DFT results

| Compound | Symmetry | System | measured | Method | Remark | Result |
|---|---|---|---|---|---|---|
| ordered Sn0.0625Ge0.75Si0.1875 | #156 | ε_biax = +3% in the (0001) plane, all other strains zero | - | PET-MAD-S 1.6 (machine-learned potential) | without LO-TO splitting | maximum zone-center phonon frequency (no LO-TO splitting) 382 cm⁻¹ |
| magnesium lead mercury sulfide MgPbHg2S4 | #8 | - | - | HSE06 | - | conduction-band effective mass 0.20 m₀ |
| lithium silver aluminum oxide LiAg2Al3O6 | #12 | at the lattice parameters of LiAg2Ga3O6 | - | mTASK | - | calculated direct band gap 2.988 eV |
| palladium silver arsenide Pd2AgAs | #225 | - | - | MACE-MPA-0 (machine-learned potential) | - | ΔEf -0.1 eV/atom |
| post-perovskite MgGeO3 | Cmcm | +2% biaxial strain in the (010) plane | - | r2SCAN | - | E(ε) − E(0) 10.61 meV per atom; average of the two in-plane principal stresses (tension taken as positive) 8.989 GPa |
| strontium platinum germanide SrPtGe3 | #107 | - | - | r2SCAN | - | bulk resistivity at room temperature 22 μΩ-cm |
| Mg3Sc2O6 | R3m | - | - | GAM | - | conduction-band effective mass 0.82 m₀ |
| Sr-Mg-In-Zn compound SrMg2InZn | #107 | at the lattice parameters of SrMg2InSn | - | SCAN | - | density of states N(E) averaged over approximately EF ± 0.2 eV 0.606 states/eV per atom |
| CsPbCl3 | R-3c | - | CsPbCl3 (Pm-3m): volume 35.22 Å³/atom (diffraction) | r2SCAN | - | volume 36 A^3/atom |
| GeMg4Se5 | #87 | - | - | PET-OMAD-S (machine-learned potential) | without LO-TO splitting | maximum zone-center phonon frequency (no LO-TO splitting) 228 cm⁻¹ |
| Nb-Co-Ir compound Nb2CoIr3 | #12 | - | - | HSE12s | - | density of states N(E) averaged over approximately EF ± 0.4 eV 0.633 states/eV per atom; spin polarization P close to the Fermi level -7.04 %; largest local spin magnetic moment μ_spin 2.396 μ_B |
| Cd2Hg2SSe2Te | #5 | - | - | rVV10 | doubtful: it includes the strain energy of another functional's geometry | ΔEf -0.3 eV/atom |
| sphalerite-type CdSe | - | - | CdSe (F-43m): Young's modulus 53 GPa (film, on GaSb (211)B substrate, nanoindentation); CdSe (P63mc): shear modulus 15.29 GPa (polycrystal, 295 K, from pulse-echo speeds of sound) | PET-OMAD-S (machine-learned potential) | - | Hill shear modulus 14.66 GPa; aggregate Young's modulus Y (VRH) 40.14 GPa; C11 62.16 GPa; C12 45.61 GPa; C44 21.49 GPa; largest normal-mode wavenumber at the simulation cell's Brillouin-zone center 181.5 cm⁻¹ |
| Al3In2P4Sb | #160 | (11-20) in-plane biaxial strain of +1% | - | HSE06 | - | calculated bandgap 1.1 eV |
| Cd4O3S | #186 | - | - | PET-MAD-S 1.6 (machine-learned potential) | - | K0 92 GPa |
| Br2HK | #166 | uniaxial strain ∥ [1-100]: -3.6%, transverse dimensions constant | - | HSE06 | without LO-TO splitting | maximum zone-center phonon frequency (no LO-TO splitting) 747 cm⁻¹ |
| Fr2AgBiBr3Cl3 | Fmm2 | - | - | optB88-vdW | - | ΔEf -1.5 eV/atom |
| wurtzite AlSb | #186 | - | AlSb (F-43m): density 4.18 g/cm³ (solid at its melting point) | r2SCAN | - | a 4.359 Å; lattice parameter c 7.184 Å; crystallographic density Dx 4.179 g/cm^3; average distance from each atom to its closest neighbor 2.675 Å; minimum first-shell distance around Al 2.675 Å; maximum distance from Al to its first-shell neighbors 2.686 Å |
| Ru-Cu-Ir compound RuCuIr2 | #225 | - | - | MS-B86bl | - | ΔEf 0.4 eV/atom |
| Mn-Co-Ga compound MnCo4Ga3 | #166 | - | - | PBEsol | - | K0 204 GPa |
| Ag-Li compound Ag9Li | #123 | at the lattice parameters of Ag9Cu | - | r2SCAN | doubtful | density of states N(E) averaged over approximately EF ± 0.2 eV 0.243 states/eV per atom |
| InAl4GaN6 | Cm | - | - | PBEsol | - | ΔEf -1.1 eV/atom |
| lead zinc mercury telluride Pb3Zn2HgTe6 | #12 | at the lattice parameters of Pb3Sn2HgTe6 | - | MACE-MPA-0 (machine-learned potential) | - | lowest ω_opt(Γ) (< 0 if imaginary) 16.77 cm⁻¹ |
| GeSi3TaW | #99 | - | - | WC | - | density of states N(E) averaged over approximately EF ± 0.2 eV 0.231 states/eV per atom |
| cesium beryllium antimonide CsBeSb | #187 | - | - | PET-OMAD-S (machine-learned potential) | - | volume 31 A^3/atom |
| Rh-In compound RhIn2 | #225 | - | - | PBEsol | - | bulk resistivity at room temperature 8 μΩ-cm |
| ordered Ta2.5Nb0.5C2 | #83 | at 6 GPa | - | PBEsol | - | density of states N(E) averaged over approximately EF ± 0.2 eV 0.404 states/eV per atom |
| zinc scandium tin nitride ZnSc2SnN4 | #82 | - | - | r2SCAN | - | conduction-band effective mass 0.52 m₀ |
| La-Pd-Al compound LaPd2Al | #166 | - | - | PBEsol | - | C13 68.18 GPa; C33 115.4 GPa; C44 26.66 GPa; ħω_p (directional average) 5.097 eV; ħω_p,ab 5.736 eV; ωp ∥ c 3.485 eV |
| cesium rubidium gold iodide Cs2Rb2AuI3 | #65 | - | - | WC | doubtful | conduction-band effective mass 0.83 m₀ |
| La2Mn2O3Se2 | #139 | - | - | LDA | doubtful: it includes the strain energy of another functional's geometry | ΔEf -2.3 eV/atom |
| ordered Sc0.5Al0.5N | #115 | at 3 GPa | - | PBEsol | - | lowest ω_opt(Γ) (< 0 if imaginary) 267.9 cm⁻¹; Tr(κL)/3 at 300 K 85.68 W/(m K); in-plane (⊥ c) lattice thermal conductivity at 300 K 100.5 W/(m K); lattice contribution to the c-axis thermal conductivity at 300 K 56.00 W/(m K); average κL at 300 K (isotopically pure) 85.75 W/(m K) |